Computed values

Ca(OH)₂ (P-3m1, #164) by AM05 -> second-order elastic constant C33 32.8 GPa, second-order elastic constant C44 7.6 GPa, second-order elastic constant C66 35.9 GPa [measured: C33 33.6 GPa (portlandite, single crystal, Brillouin spectroscopy), C44 11.4 GPa (single crystal, Brillouin scattering), C66 31.55 GPa (portlandite)]
K2Zn(CN)4 (Fd-3m) by LAK -> second-order elastic constant C33 30.7 GPa, second-order elastic constant C44 0.7 GPa, second-order elastic constant C66 0.7 GPa
NdPO₄ (P2₁/c, #14) by r2SCAN -> second-order elastic constant C33 199 GPa, second-order elastic constant C44 57.2 GPa, second-order elastic constant C66 54.9 GPa
gamma-Ge₃N₄ by B3LYP -> second-order elastic constant C33 378 GPa, second-order elastic constant C44 237 GPa, second-order elastic constant C66 237 GPa
KTP-type RbTiO(PO₄) by revTPSS -> second-order elastic constant C33 162 GPa, second-order elastic constant C44 55.2 GPa, second-order elastic constant C66 44.8 GPa
CeCu₂Si₂ (I4/mmm, #139) by vdW-DF-cx -> second-order elastic constant C33 201 GPa, second-order elastic constant C44 93.8 GPa, second-order elastic constant C66 71.8 GPa
cubic BaTiO₃ by BEEF-vdW -> second-order elastic constant C33 273 GPa, second-order elastic constant C44 121 GPa, second-order elastic constant C66 121 GPa [measured: C44 119 GPa (cubic)]
Ni2SiO4 (Fd-3m) by RPBE -> second-order elastic constant C33 290 GPa, second-order elastic constant C44 82.1 GPa, second-order elastic constant C66 82.1 GPa [measured: C44 106 GPa (spinel, single crystal, 298 K)]
face-centered cubic Sr by PBE+D3 -> second-order elastic constant C33 15.2 GPa, second-order elastic constant C44 15.5 GPa, second-order elastic constant C66 15.5 GPa [measured: C44 9.9 GPa (from measured phonon spectra)]
rutile MnF2 (P42/mnm) by B3LYP -> second-order elastic constant C33 163 GPa, second-order elastic constant C44 29.6 GPa, second-order elastic constant C66 67.9 GPa [measured: C33 169.1 GPa (single crystal, 200 K, ultrasonic velocity), C44 30.9 GPa (295 K, average of earlier room-temperature measurements), C66 74.42 GPa (single crystal, 200 K, ultrasonic velocity)]
rock-salt MgS (Fm-3m) by LAK -> second-order elastic constant C33 147 GPa, second-order elastic constant C44 64.5 GPa, second-order elastic constant C66 64.5 GPa
C54-TiSi₂ by MS2 -> second-order elastic constant C33 431 GPa, second-order elastic constant C44 75.7 GPa, second-order elastic constant C66 122 GPa
NaBrO₃ (P2₁3, #198) by r²SCAN0 -> second-order elastic constant C33 64.4 GPa, second-order elastic constant C44 18.0 GPa, second-order elastic constant C66 18.0 GPa [measured: C44 15 GPa (cubic, single crystal, 298 K)]
LaRu4Sb12 (Im-3) by vdW-DF2 -> second-order elastic constant C33 138 GPa, second-order elastic constant C44 31.2 GPa, second-order elastic constant C66 31.2 GPa
L12 FeNi3 (Pm-3m) by r²SCAN+rVV10 -> second-order elastic constant C33 306 GPa, second-order elastic constant C44 152 GPa, second-order elastic constant C66 152 GPa [measured: C44 124 GPa (298 K)]
tongbaite (Cr₃C₂) by revPBE+D3 -> second-order elastic constant C33 548 GPa, second-order elastic constant C44 257 GPa, second-order elastic constant C66 272 GPa